compound	symmetry	case	functional	remark	result	lab value
Mn$_2$NiPt	Cmmm	-	PBEsol	-	DOS near E$_F$ (about ±0.4 eV) 0.699 states/eV per atom; electron spin polarization in an energy window around E$_F$ -19.50 %; maximum site-projected spin moment 3.592 μB	-
TaNbC2	P-6m2	-	RPBE	-	DOS near E$_F$ (about ±0.2 eV) 0.813 states/eV per atom; Fermi-surface average of v$_F$ 3.553 10⁵ m/s	-
Y2Sc3InN6	Cm	neutral Y vacancy (site 1 of 2), 24-atom cell	HSE06	-	computed widest gap in the density of states around E$_F$ 1.382 eV; computed electronic gap between occupied and empty levels 0.000 eV; total magnetization of the cell 2.999 μB; maximum site-projected spin moment 0.331 μB	-
TiO2(B)	C2/m	(100) surface, 5.9 Å film	PBE	-	surface energy γ 0.38 J m⁻²	TiO2 (rutile, P42/mnm): mean surface energy 2.2 J/m² (calorimetry)
CNbTa	P3m1	(11$\bar{2}$0) face, film thickness 6.2 Å	r²SCAN	-	vacuum work function 3.45 eV	-
O$_8$Ta$_2$TiV	Cm	-	LDA	-	computed band gap 0.00 eV	-
Co4Pd3	C2/m	-	PBEsol	-	lattice parameter a 11.01 Å; cell length b 2.627 Å; unit-cell parameter c 6.366 Å; density 10.60 g/cm^3; mean nearest-neighbour distance 2.461 Å; β (conventional cell) 109.2 °	-
Al$_2$LaO$_6$Sc	Imm2	-	HSE06	-	computed direct band gap 5.523 eV	-
Sn4S4SeTe3	R3m	-	r²SCAN+D3(BJ)	-	DOS near E$_F$ (about ±0.4 eV) 0.224 states/eV per atom	-
O$_6$Sr$_2$TiZr	Fm$\bar{3}$m	-	HSE06	doubtful: it includes the strain energy of another functional's geometry	E$_{mix}$ (ref. SrTiO$_3$ and SrZrO$_3$, both Pm$\bar{3}$m) 0.108 meV per atom	-
titanium digermanide	Immm	(010) face, film thickness 5.3 Å	PBE	doubtful: it includes the strain energy of another functional's geometry	surface energy γ 1.33 J m⁻²	-
AlNiRuTi	P4mm	(110) face, film thickness 8.6 Å	PBE	doubtful: it includes the strain energy of another functional's geometry	surface energy γ 1.85 J m⁻²	-
beta-gallium oxide	-	(100) face, film thickness 6.0 Å	RPBE	-	conduction band minimum below the vacuum level 4.53 eV	electron affinity 4 eV (single crystal, (100) face, photoemission spectroscopy)
NiWO4	P2/c	(001) surface, 9.8 Å film	HSEsol	not the ground state	conduction band minimum below the vacuum level 4.76 eV	-
SSeSi	I2$_1$2$_1$2$_1$	-	PBE	-	average volume per atom 25.3 A^3/atom	-
Cd$_3$MgO$_4$	P$\bar{4}$3m	neutral cadmium interstitial ($\mathrm{Cd_{i}}$), 32-atom simulation cell	PBEsol	-	computed electronic gap between occupied and empty levels 0.000 eV	-
rhodium	-	(311) surface slab, around 11 angstroms thick, outermost rhodium swapped out for cobalt	RPBE	doubtful	DOS near E$_F$ (about ±0.2 eV) 1.501 states/eV per atom	-
BMgNaO$_3$	C2/c	neutral magnesium-on-sodium antisite defect ($\mathrm{Mg_{Na}}$), 36 atoms per supercell, pure elements as reference	revPBE	doubtful: it includes the strain energy of another functional's geometry	E$_f$ 2.58 eV	-
Hf$_3$N$_4$Zr	C2/m	-	r²SCAN	doubtful: it includes the strain energy of another functional's geometry	heat of formation -1.99 eV per atom	-
AlIn$_2$P$_3$	P3m1	neutral indium interstitial ($\mathrm{In_{i}}$), 24-atom simulation cell	r²SCAN	-	largest displacement of a host atom 2.633 Å	-
Ba$_3$O$_8$SrZr$_2$	Amm2	-	r²SCAN	-	density 5.790 g/cm^3; mean nearest-neighbour distance 2.236 Å; lattice parameter a 5.910 Å; cell length b 5.910 Å; unit-cell parameter c 13.30 Å; avg. NN distance (Sr) 2.575 Å	-
hafnium ditelluride	Fd$\bar{3}$m	titanium replacing hafnium ($\mathrm{Ti_{Hf}}$), 1/16 substitution	r²SCAN	-	computed electronic gap between occupied and empty levels 0.000 eV	-
LuRuS$_2$	R$\bar{3}$m	(11$\bar{2}$0) face, film thickness 3.9 Å	PBE	-	mean nearest-neighbour distance 2.420 Å; vertical distance between the film's topmost and bottommost nuclei 2.260 Å; separation of the closest pair of atoms 2.379 Å	-
GeSnTe$_2$	Cm	(010) face, film thickness 6.4 Å	PBEsol	-	ionization potential (IP) 4.53 eV	-
AgAlCo	P3m1	-	MACE-MPA-0 (machine-learned potential)	-	elastic constant C$_{44}$ 34.52 GPa; Poisson's ratio (Voigt–Reuss–Hill average) 0.348; aggregate compressional wave velocity V$_P$ 4.632 km/s; isotropic aggregate V$_S$ 2.238 km/s; Debye temperature Θ$_D$ from the average sound velocity 308.2 K	-
Remeika phase Co$_4$La$_3$Sn$_{13}$	-	neutral missing tin atom ($\mathrm{v_{Sn}}$) (12-fold site), 40-atom simulation cell	PBE	-	DOS near E$_F$ (about ±0.4 eV) 0.397 states/eV per atom	-
HfS$_6$Zr$_2$	P$\bar{3}$m1	(11$\bar{2}$0) face, film thickness 9.3 Å	PBE	-	ionization potential (IP) 5.07 eV	-
η-Ni$_3$Ti	P6$_3$/mmc	(0001) face, film thickness 6.2 Å	r²SCAN	doubtful	DOS near E$_F$ (about ±0.2 eV) 0.814 states/eV per atom	-
strontium titanate	R3m	bismuth replacing titanium ($\mathrm{Bi_{Ti}}$), 1/7 substitution	BLYP	doubtful: it includes the strain energy of another functional's geometry	substitutional energy 8.63 eV	-
CN$_2$Zr$_3$	I4/mmm	-	PBE	-	DOS near E$_F$ (about ±0.4 eV) 0.261 states/eV per atom	-
Ag$_2$PdSn	P3m1	-	PBEsol	-	lattice parameter a 3.061 Å; unit-cell parameter c 8.846 Å; density 10.20 g/cm^3; mean nearest-neighbour distance 2.762 Å; separation of the closest pair of atoms 2.701 Å	-
HfNbSe4	P2/m	-	PBE+D3(BJ)	-	average volume per atom 22.2 A^3/atom	-